hybrid DFT (HSE06) run on monoclinic InGaO3 in C2/m finished: calculated largest Eg near the Fermi energy = 3.133 eV, calculated HOMO-LUMO gap = 3.133 eV [lab value: band gap 3.3 eV (β-Ga2O3 type, approximate)]
DFT (PBE) run on NiAgCu2Al2 in P4mm, Au substituting for Ni, 1 in 4 finished: cell parameter a = 3.087 Å, lattice parameter c = 8.721 Å, mean distance between the dopant and its 10 nearest neighbours = 2.668 Å, relative change in volume per atom = 2.483 %
DFT (PBE) run on MgZnSn2O6 in R3, Al substituting for Sn (site 2 of 2), 1 in 8 (remark: doubtful) finished: substitution energy = -1.4 eV
DFT (PBE) run on Mn₂B in I4/mcm (remark: doubtful) finished: cell parameter a = 5.056 Å, lattice parameter c = 4.108 Å, crystal density = 7.632 g/cc, ⟨dNN⟩ = 2.126 Å, shortest interatomic contact = 2.054 Å [lab value: a = 5.15, c = 4.21 Å (CuAl2 type (C16)), density 7.19 g/cm³ (CuAl2 type, X-ray density, X-ray diffraction)]
MACE-MPA-0 (machine-learned potential) run on FePd in R3̄m finished: G_Hill = 64.11 GPa, modulus of elasticity (Hill average) = 170.1 GPa, elastic stiffness coefficient c11 = 271.0 GPa, elastic stiffness coefficient c12 = 120.7 GPa, elastic stiffness coefficient c13 = 91.55 GPa, elastic stiffness coefficient c33 = 323.3 GPa
DFT (PBEsol) run on GaAlNP in P3m1, (112̄0) surface plane, slab thickness = 3.5 Å finished: calculated minimum direct band gap = 2.481 eV
DFT (PBEsol) run on Rb₂Se₃ in Cmc2₁ finished: cell parameter a = 7.580 Å, lattice parameter b = 10.96 Å, lattice parameter c = 7.691 Å, crystal density = 4.239 g/cc, ⟨dNN⟩ = 2.802 Å, shortest interatomic contact = 2.411 Å [lab value: a = 7.856, b = 10.858, c = 7.977 Å (crystal structure determination, on the paper's own axes)]
PET-OMAD-S+D3(BJ) (machine-learned potential) run on ordered InP₀.₅Sb₀.₅ in P3m1 finished: cell volume per atom = 29 Å³/atom